crystal	symmetry	system	method	result	measured
rhombohedral Sb	-	under uniaxial strain of +1% in the [1-100] direction	GGA-PBEsol	average volume per atom 29.9 Å3/atom	unstrained Sb (R-3m): volume = 30.21 Å³/atom (299 K, diffraction)
fcc Ir	Fm-3m	pressurized to 2.5 GPa	GFN1-xTB (tight binding)	average volume per atom 15.1 Å3/atom	Ir (Fm-3m) at ambient pressure: volume = 14.15 Å³/atom (diffraction)
rock-salt RbF	-	pressurized to 3 GPa	GGA-PBEsol	isotropic Poisson ratio (VRH) 0.334; polycrystalline longitudinal elastic wave velocity v_l 3.915 km s⁻¹; shear sound speed (polycrystalline) 1.954 km s⁻¹; Debye temperature Θ_D from the average sound velocity 239.3 K	RbF (Fm-3m) at ambient pressure: Poisson's ratio = 0.276 (298.15 K); RbF (NaCl structure, Fm-3m) at ambient pressure: Debye temperature = 216 K (298 K, from Debye-Waller factors, X-ray/neutron diffraction or Mossbauer); RbF (rock salt, Fm-3m) at ambient pressure: longitudinal speed of sound = 3.416 km/s (295 K, Hill average of single-crystal constants, ultrasonic pulse), transverse speed of sound = 1.828 km/s (295 K, Hill average of single-crystal constants, ultrasonic pulse)
ScLuP2O8	I-4m2	-	GGA-PBEsol	bulk modulus B 160 GPa	-
AgMg	Pm-3m	using the YAg cell parameters	GGA-PBEsol	⟨d_NN⟩ 3.104 Å; average Mg-site bond length (8 nearest neighbors) 3.104 Å	-
TaHfN2	P-6m2	using the HfMoN2 cell parameters	GGA-PBEsol	N(E) within ~0.2 eV of E_F 0.291 states/eV per atom; average electron speed at the Fermi level 5.223 10⁵ m/s; ħω_p (directional average) 4.569 eV; free-carrier plasma energy in the ab plane 3.814 eV; ħω_p,c 5.789 eV; mean ρ_0 × λ over crystal directions 13.23 10⁻¹⁶ Ω m²	-
GeSiC2	P-6m2	under uniaxial strain of -1% in the [1-100] direction	LDA	effective mass of electrons 0.37 mₑ	-
TiHfC	R3m	-	LDA	average volume per atom 14.0 Å3/atom	-
Pt3Y	Pm-3m	using the ScPt3 cell parameters	GGA-PBEsol	⟨d_NN⟩ 2.795 Å; average Y-site bond length (12 nearest neighbors) 2.795 Å	-
rock-salt SrS	-	pressurized to 6 GPa	r²SCAN	average volume per atom 25.2 Å3/atom	SrS (Fm-3m) at ambient pressure: volume = 27.27 Å³/atom (diffraction)
D022 Al3Nb	-	-	r²SCAN	average volume per atom 15.8 Å3/atom	-
rutile GeO2	P42/mnm	pressurized to 1.5 GPa	GGA-PBEsol	average volume per atom 9.4 Å3/atom	GeO2 (P42/mnm) at ambient pressure: volume = 9.26 Å³/atom (diffraction)